| crystal | symmetry | case | functional | remark | result | expt. |
|---|---|---|---|---|---|---|
| Li$_{2}$TaNbO$_{6}$ | R$\bar{3}$ | Sn atom occupying a Nb lattice site (SnNb), 1 in every 4 substituted | PBE | doubtful | net spin magnetic moment per cell 0.001 Bohr magnetons; highest spin magnetic moment among all atomic sites 0.000 Bohr magnetons | - |
| Sc$_{3}$In$_{2}$AlN$_{6}$ | C2/m | - | LDA | - | ΔH$_{f}$ -1.3 eV atom⁻¹ | - |
| CdCl2 | R-3m | - | r2SCAN+D3(BJ) | - | V/N 25 A^3/atom | volume 24.94 Å³/atom (diffraction) |
| W$_{2}$MoSi$_{6}$ | I4/mmm | - | PBEsol | - | V/N 13 A^3/atom | - |